DFT results

## dhcp copper
PBEsol results
DOS within ~0.2 eV of E_F: 0.311 states/eV per atom

## WNb₆ in Fmmm, orthorhombic, uniaxial [100] strain of -1.2%
PBE results
DOS within ~0.2 eV of E_F: 1.159 states/eV per atom

## ScBN₂ in P-6m2, hexagonal, with the lattice vectors of AlBN₂
SCAN results
remark: doubtful
DOS within ~0.2 eV of E_F: 0.087 states/eV per atom

## NaLaO₂ (sodium lanthanum oxide) in I4₁/amd, tetragonal
HSEsol results
calculated smallest valence-to-conduction band gap at the same k-point: 4.448 eV

## Ga2TeSe in P-6m2
r2SCAN+D3(BJ) results
volume: 27.4 Å³/atom

## shandite-type Ni₃Pb₂Se₂ in R-3m, rhombohedral, (10-10) biaxial strain, ε = +0.75%
PBE results
volume: 20.0 Å³/atom
lab value: unstrained Ni3Pb2Se2 (R-3m): volume 18.59 Å³/atom (diffraction)

## ordered W₀.₅Mo₀.₅Si₂ in Cmme, orthorhombic
PBEsol results
DOS within ~0.4 eV of E_F: 0.119 states/eV per atom

## MnFe in Pm-3m, cubic, uniaxial [111] strain of +3%
PBEsol results
DOS within ~0.2 eV of E_F: 1.158 states/eV per atom
Fermi velocity averaged over the Fermi surface: 3.056 10⁵ m/s
spin polarization around the Fermi energy: 49.58 %
highest spin moment of any atom: 1.655 Bohr magnetons
strain energy per atom: 11.26 meV per atom
uniaxial stress (+ tensile, − compressive): 11.13 GPa

## GaBiAl₂O₆ in Pm, monoclinic
r2SCAN results
remark: doubtful: it includes the strain energy of another functional's geometry
formation enthalpy: -2.29 eV per atom

## Zr3TiO8 in I-42m, +0.75% biaxial strain in the (001) plane
PBE results
volume: 11.4 Å³/atom

## Ru₂Si in P-62m, hexagonal, under 5 GPa pressure
PBE+rVV10L results
DOS within ~0.2 eV of E_F: 0.720 states/eV per atom

## ZrTaW₂N₄ in P2/m, monoclinic, under 2.5 GPa pressure
r2SCAN results
volume: 10.7 Å³/atom